compound & space group & case & functional & remark & result & measured \\
\hline
Na$_{3}$SiTe$_{3}$ & C2/m, #12 & - & sX-LDA & - & calculated band gap E$_{g}$ 1.8 eV & - \\
Fe-Co-Ni compound FeCo$_{4}$Ni & P6/mmm, #191 & - & rVV10 & - & average DOS within approximately ±0.2 eV of the Fermi level 0.895 states/eV per atom; spin polarisation near the Fermi level -64.46 %; Voigt–Reuss–Hill shear modulus 72.93 GPa; E$_{Hill}$ 194.6 GPa; single-crystal elastic constant C11 339.4 GPa; single-crystal elastic constant C12 147.6 GPa & - \\
C10H22Cl4Se2Sn & C2/c & at 2 GPa & HSE06+D3 & - & calculated band gap E$_{g}$ 4.0 eV & - \\
TiAu4 & C2/m & - & PBEsol & without LO-TO splitting & maximum zone-center phonon frequency (no LO-TO splitting) 220 cm^-1 & - \\
Ti-V-Ni compound Ti$_{2}$VNi$_{3}$ & R$\bar{3}$m, #166 & +2% strain applied along the [1$\bar{1}$00] axis & r²SCAN & - & average lateral strain -0.523 % & - \\
LaYSbBi & R3m, #160 & - & TPSS & - & average DOS within approximately ±0.2 eV of the Fermi level 0.153 states/eV per atom; ⟨v$_{F}$⟩ 5.876 10⁵ m/s & - \\
K2Au2HfTe4 & C222 & - & r²SCAN & - & onset energy of strong light absorption (abs. coeff. 10/μm) 1.796 eV; reflectance R at λ = 589 nm 36.53 %; refractive index at 589 nm 3.706; absorption index k at 589 nm 1.099; refractive index at 193 nm 1.883; absorption index k at 193 nm 1.884 & - \\
YRu & Pm-3m & - & SCAN & - & average DOS within approximately ±0.2 eV of the Fermi level 0.699 states/eV per atom; ⟨v$_{F}$⟩ 6.770 10⁵ m/s & - \\
Cr3Re4 & I4/mmm & +2.25% shear strain between [100] and [001] & PBEsol & - & average DOS within approximately ±0.2 eV of the Fermi level 1.097 states/eV per atom; strain-induced change in total energy 2.995 meV per atom; σ$_{shear}$ 3.278 GPa & - \\
uranium copper phosphide (UCuP$_{2}$) & I4/mmm, #139 & - & PBEsol & - & V/N 16 Å³/atom & - \\
iron cobalt ruthenium germanide (FeCoRuGe) & P3m1, #156 & P3m1 chemical order, 67% hetero-pairs & r²SCAN & - & total magnetic moment per atom 1.3 μ_B/atom & FeCoRuGe (F-43m): saturation moment per atom = 1.25 μB (5 K, isothermal magnetisation) \\
MgY$_{2}$SiSe$_{6}$ & R$\bar{3}$, #148 & - & r²SCAN & - & V/N 25 Å³/atom & - \\
GdPd3B & Pm-3m & - & PET-OMat-S (machine-learned potential) & - & V/N 16 Å³/atom & volume = 14.25 Å³/atom (diffraction) \\
CsRbNbCl$_{4}$Br$_{2}$ & I$\bar{4}$m2, #119 & +3% strain applied along the [001] axis & SevenNet-l3i5 (machine-learned potential) & - & strain-induced change in total energy 0.664 meV per atom; axial stress under uniaxial loading (tensile positive) 0.212 GPa & - \\
Ga$_{3}$B$_{4}$N$_{6}$As & R3m, #160 & - & PET-MAD-S 1.6 (machine-learned potential) & - & ΔH$_{f}$ -0.4 eV/atom & - \\
Ce$_{2}$N$_{2}$Cl$_{5}$ & Cmmm, #65 & - & optB88-vdW & doubtful: the cell isn't fully relaxed & V/N 27 Å³/atom & - \\
MgSn4Se5 & I4/m & - & PBEsol & doubtful: the gap is so narrow that the bands may be inverted & average electron effective mass 0.16 m_0 & - \\
Ta2W4Mo & R-3m & -2.4% uniaxial strain along [0001] & PET-OMat-S (machine-learned potential) & - & strain-induced change in total energy 8.029 meV per atom; axial stress under uniaxial loading (tensile positive) -6.712 GPa & - \\
Al₆NiIrCu₄ & P4mm, no. 99 & in the Ru₄IrNiAl₆ lattice & HSE06 & - & average DOS within approximately ±0.4 eV of the Fermi level 0.219 states/eV per atom & - \\
Pt-Cu compound PtCu$_{3}$ & Pm$\bar{3}$m, #221 & +1.5% strain applied along the [110] axis & HSE06 & - & average DOS within approximately ±0.2 eV of the Fermi level 0.253 states/eV per atom; strain-induced change in total energy 1.508 meV per atom; axial stress under uniaxial loading (tensile positive) 2.356 GPa & - \\
Ti$_{6}$Si$_{2}$BC & C2/m, #12 & - & r2SCAN+rVV10 & - & average DOS within approximately ±0.2 eV of the Fermi level 0.617 states/eV per atom & - \\
iron nickel sulfide (FeNi$_{3}$S$_{4}$) & P$\bar{4}$3m, #215 & (001)-plane biaxial strain: +3% & PBEsol & - & total magnetic moment per atom 0.1 μ_B/atom & - \\
zirconium cobalt nickel silicide (Zr$_{2}$CoNiSi$_{2}$) & C2/m, #12 & - & HSE12s & - & calculated band gap E$_{g}$ 0.0 eV & - \\
In4NAs3 & Pmm2 & -0.75% biaxial strain in the (001) plane & r²SCAN & - & average DOS within approximately ±0.2 eV of the Fermi level 0.033 states/eV per atom; strain-induced change in total energy 0.844 meV per atom; mean biaxial stress (tension positive) -0.646 GPa & - \\